DFT-PBE run on wurtzite BeS (space group P63mc) finished: static dielectric constant = 7
revPBE+D3(BJ) run on B3 calcium sulfide finished: static dielectric constant = 6 [experiment: CaS (Fm-3m): static permittivity 9.3]
PBE+D3(BJ) run on WMoSe4 (space group P-6m2, No. 187), +2.4% biaxial strain in the (0001) plane (remark: doubtful) finished: static dielectric constant = 14
PBE+D3(BJ) run on HfAsI (space group P3m1, No. 156), +1% biaxial strain in the (0001) plane finished: static dielectric constant = 20
DFT-PBE run on BeHgZn2S4 (space group P3m1, No. 156) (remark: doubtful) finished: static dielectric constant = 11
DFT-PBEsol run on Cd4S3Se (space group P3m1, No. 156) (remark: doubtful) finished: static dielectric constant = 11
DFT-PBEsol run on ScInN2 (space group Pmn2_1, No. 31), +1.6% uniaxial strain along [001] finished: static dielectric constant = 12
DFT-PBE run on MgZnO2 (space group P4/mmm, No. 123), -1.6% uniaxial strain along [110] finished: static dielectric constant = 18
r2SCAN+D4 run on AcCl3 (space group P63/m) finished: static dielectric constant = 8
PBE+D3(BJ) run on wurtzite boron nitride, +1.5% uniaxial strain along [0001], other dimensions held finished: static dielectric constant = 7 [experiment: unstrained BN (hexagonal, P63/mmc): static permittivity 4.1 (ceramic)]
DFT-PBEsol run on rock-salt AgCl (space group Fm-3m), +1.5% shear strain between [001] and [110] finished: static dielectric constant = 12 [experiment: unstrained AgCl (Fm-3m): static permittivity 11.14 (low frequency (e.g. 60 Hz or 1 kHz))]
DFT-r2SCAN run on InAl3O6 (space group R-3, No. 148) finished: static dielectric constant = 10
DFT-PBE run on AgCu3OS (space group R3m, No. 160) (remark: doubtful) finished: static dielectric constant = 11
DFT-PBE run on Ba2TiPbO6 (space group Fm-3m, No. 225) (remark: doubtful) finished: static dielectric constant = 59
DFT-PBE run on Cs2AgScCl6 (space group Fm-3m) finished: static dielectric constant = 12
DFT-PBEsol run on Na3Y3Se5S (space group Cm, No. 8), at 2 GPa finished: static dielectric constant = 13
DFT-PBE run on InAlPAs (space group Pmm2, No. 25), at 2 GPa (remark: doubtful) finished: static dielectric constant = 13
DFT-PBE run on CaCN2 (calcium cyanamide) (space group R-3m, No. 166), +2.4% uniaxial strain along [11-20], other dimensions held finished: static dielectric constant = 9
DFT-PBE run on HgMg3S4 (space group P3m1, No. 156) (remark: doubtful) finished: static dielectric constant = 9
DFT-r2SCAN run on 6H-silicon carbide (space group P6_3mc, No. 186), started as P63mc (form 2) finished: static dielectric constant = 10 [experiment: static permittivity 9.7 (6H)]
DFT-PBEsol run on wurtz-stannite Li2CdSnS4 finished: static dielectric constant = 8
PBE+D3(BJ) run on Sc2F3Br3 (space group R3, No. 146) finished: static dielectric constant = 7
DFT-PBEsol run on ZrO2 (zirconium dioxide) (space group P4_2/nmc, No. 137), -2% uniaxial strain along [110] finished: static dielectric constant = 44 [experiment: unstrained ZrO2 (tetragonal, P42/nmc): static permittivity 26 (ceramic, 298 K, at 100 kHz)]
DFT-PBEsol run on GaAl5As6 (space group Pmm2, No. 25) finished: static dielectric constant = 12
PBE+D3(BJ) run on ZrNCl (space group R-3m) finished: static dielectric constant = 12
DFT (LDA) run on AlN (aluminum nitride) (space group F-43m, No. 216) finished: static dielectric constant = 8 [experiment: AlN (F-43m): static permittivity 8.07 (film, from the ellipsometric dielectric function)]
DFT-PBEsol run on Mg4SnSiO8 (space group P3m1, No. 156), +1% uniaxial strain along [0001] finished: static dielectric constant = 11
DFT-PBEsol run on HgAs2O6 (space group P-31m, No. 162) finished: static dielectric constant = 13
DFT-PBEsol run on LuCl3 (lutetium chloride) (space group P6_3/m, No. 176) finished: static dielectric constant = 9
DFT-PBEsol run on K4SnS4 (space group P-43m, No. 215) finished: static dielectric constant = 9
DFT-PBEsol run on B5P3As2 (space group R3m, No. 160), +3% uniaxial strain along [0001] finished: static dielectric constant = 10
DFT-PBEsol run on Lu2InGaO6 (space group R3) finished: static dielectric constant = 16